Computed values

Within PBEsol, siderite (FeCO3) (space group R-3c) is found to have a volume of 9.3 Å³ per atom. As measured, it has a volume of 9.75 Å³/atom (diffraction).

monoclinic TaNb2VO10 (space group Pm) (under 8 GPa) was studied in PBE+U, where its volume equals 13.2 Å³ per atom.